Computed values

Formula & Symmetry & Case & Method & Remark & Result & experiment \\
\hline
rock-salt vanadium mononitride & Fm$\bar{3}$m & lattice fixed to that of TiN & GGA-PBEsol & - & elastic modulus C$_{44}$ 119.8 GPa; largest atomic spin magnetic moment 0.000 μB; Voigt-Reuss-Hill Poisson ratio ν$_{VRH}$ 0.257; longitudinal sound velocity v$_{l}$ (polycrystalline) 8.281 km/s; transverse sound velocity v$_{t}$ of the polycrystalline aggregate 4.736 km/s; elastic Debye temperature θ$_{D}$ 744.9 K & VN (Fm-3m): Poisson's ratio = 0.256 (film, VRH average of measured elastic constants); VN (cubic, Fm-3m): C44 = 138 GPa (epitaxial single-crystal film on MgO(001), 1.2 um thick, SAW velocity directional variation); unstrained VN (NaCl type, Fm-3m): Debye temperature = 527 K (298 K, diffraction, X-ray Debye-Waller factors) \\
VMo2Mn3C4 & Amm2 & - & GGA-PBE & - & average volume per atom 9.3 Å³/atom & - \\
epsilon-indium(II) selenide & - & - & PET-OMAD-S+D3(BJ) (machine-learned potential) & - & elastic modulus C$_{44}$ 14.93 GPa & - \\
BaSr$_{2}$Ta$_{3}$O$_{9}$ (barium strontium tantalum oxide) & Cmmm & - & GGA-PBE & - & computed E$_{gap}$ 0.00 eV & - \\
intermetallic Co$_{3}$Ag & I4/mmm & spin polarization neglected & GGA-PBE & - & mean density of states in a window of roughly ±0.4 eV centred on E$_{F}$ 2.454 states/eV per atom; E − E(FM start) 303.2 meV per Co atom & - \\
CsSrBr3 & P1 & - & GGA-PBE & doubtful & orientationally averaged effective hole mass (harmonic average) 1.761 mₑ & - \\
Pb$_{2}$ZrTaO$_{6}$ (lead zirconium tantalum oxide) & Fm$\bar{3}$m & lattice fixed to that of Pb$_{2}$TaTiO$_{6}$ & GGA-PBEsol & - & electronic density of states at the Fermi level N(E$_{F}$) 0.391 states/eV per atom & - \\
La$_{3}$Si$_{2}$ (lanthanum silicide) & P4/mbm & (001) in-plane biaxial strain of -1.6% & DFT-LDA & - & mean density of states in a window of roughly ±0.2 eV centred on E$_{F}$ 1.099 states/eV per atom; elastic strain energy 5.284 meV/atom; avg. in-plane stress (+ = tension) -2.073 GPa & - \\
cubic PbHfO3 & Pm-3m & - & GLLB-SC & - & orientationally averaged effective hole mass (harmonic average) 0.603 mₑ & - \\
Na2CuNbO4 & P-6m2 & - & MACE-MPA-0 (machine-learned potential) & without LO-TO splitting & top zone-centre optical mode 765 cm-1 & - \\
Al4Zr3C6 & R-3m & - & PET-OMAD-S (machine-learned potential) & - & average volume per atom 12.0 Å³/atom & Al4Zr3C6 (R3m): volume = 11.97 Å³/atom (diffraction) \\
LaLuAl$_{2}$O$_{6}$ (lanthanum lutetium aluminum oxide) & I$\bar{4}$2m & - & GGA-PBE & - & average electron effective mass 0.73 mₑ & - \\
intermetallic TaCo$_{3}$ & Pm$\bar{3}$m & lattice fixed to that of FeCo$_{3}$ & GGA-PBE & - & net magnetic moment μ 0.00 μB per atom & - \\
SnSi5 & P3m1 & - & DFT-LDA & without LO-TO splitting & top zone-centre optical mode 494 cm-1 & - \\
Pb$_{5}$STe$_{4}$ & I4/mmm & - & GGA-PBE & - & average volume per atom 33.9 Å³/atom & - \\
HfTa$_{2}$NbO$_{8}$ (hafnium tantalum niobium oxide) & Imm2 & -2% uniaxial strain parallel to [010] & MACE-MPA-0 (machine-learned potential) & - & elastic strain energy 4.390 meV/atom; stress along the uniaxial loading direction (positive for tension) -5.481 GPa & - \\
intermetallic NaGdGa$_{6}$ & P4/mmm & (110) in-plane biaxial strain of -1.5% & GGA-PBE & - & unit cell dimension a 4.288 angstrom; length of lattice vector c 8.463 angstrom; crystal density 6.389 g cm⁻³; mean nearest-neighbour distance 2.977 angstrom; shortest Ga nearest-neighbour distance 2.972 angstrom; maximum first-shell Ga–neighbour separation r$_{max}$ 3.072 angstrom & - \\
ZrTi$_{3}$O$_{8}$ (zirconium titanium oxide) & C2/m & under 3 GPa pressure & rigid-ion Morse (force field) & - & average volume per atom 10.9 Å³/atom & - \\
MgZnO2 & P3m1 & P3m1 order with 50% unlike pairs & vdW-DF-C09 & doubtful: it includes the strain energy of another functional's geometry & relative energy vs. the P3m1 ordering with 33% heteroatomic pairs -2.671 meV/atom & - \\
CdTiO$_{2}$Se & P4/mmm & - & GGA-PBE & doubtful: it includes the strain energy of another functional's geometry & formation energy from the elements -1.62 eV/atom & - \\
Sc$_{4}$YN$_{5}$ (scandium yttrium nitride) & R$\bar{3}$m & - & SevenNet-l3i5+D3(BJ) (machine-learned potential) & without LO-TO splitting & top zone-centre optical mode 676 cm-1 & - \\
tin(IV) sulfide & - & sheet & GGA-PBEsol & without LO-TO splitting & top zone-centre optical mode 357 cm-1 & - \\
Mg$_{4}$SeTe$_{3}$ & P3m1 & (0001) in-plane biaxial strain of -1% & SevenNet-l3i5 (machine-learned potential) & - & average volume per atom 32.1 Å³/atom & - \\
Hf$_{4}$ZrN$_{5}$ (hafnium zirconium nitride) & R$\bar{3}$m & +1% axial strain along [11$\bar{2}$0] at fixed cross-section & GGA-PBEsol & - & mean nearest-neighbour distance 2.241 angstrom; shortest Hf nearest-neighbour distance 2.221 angstrom; maximum first-shell Hf–neighbour separation r$_{max}$ 2.265 angstrom & - \\
Pb3Ge5S3Se5 & - & sheet & optB88-vdW & - & orientationally averaged effective hole mass (harmonic average) 0.340 mₑ & - \\
Pb$_{4}$SSe$_{3}$ & Pmm2 & - & rev-vdW-DF2 & - & average volume per atom 28.7 Å³/atom & - \\
indium(III) phosphide & - & - & GGA-PBE & - & formation energy from the elements -0.23 eV/atom & formation enthalpy = -22.3 kcal/mol (298 K) \\
HfSiC2 & Pmm2 & - & GGA-PBEsol & - & mean density of states in a window of roughly ±0.2 eV centred on E$_{F}$ 0.373 states/eV per atom; average electron speed at the Fermi level 5.905 10⁵ m/s & - \\
ScTaO4 & P21/c & -3.6% biaxial strain in the (001) plane & GGA-PBE & - & unit cell dimension a 7.183 angstrom; lattice parameter b 5.007 angstrom; length of lattice vector c 7.814 angstrom; crystal density 6.925 g cm⁻³; mean nearest-neighbour distance 1.938 angstrom; shortest Sc nearest-neighbour distance 2.012 angstrom & - \\
SnWS$_{2}$Se$_{2}$ & - & sheet & DFT-LDA & doubtful & mean density of states in a window of roughly ±0.2 eV centred on E$_{F}$ 0.313 states/eV per atom & - \\
intermetallic Na$_{2}$Au & I4/mcm & - & GGA-PBEsol & - & formation energy from the elements -0.22 eV/atom & - \\
Pb$_{3}$CdSe$_{2}$Te$_{2}$ & R3m & [11$\bar{2}$0], [1$\bar{1}$00] shear strain component = +2.25% & MACE-MPA-0 (machine-learned potential) & - & elastic strain energy 0.601 meV/atom; stress in shear 0.274 GPa & - \\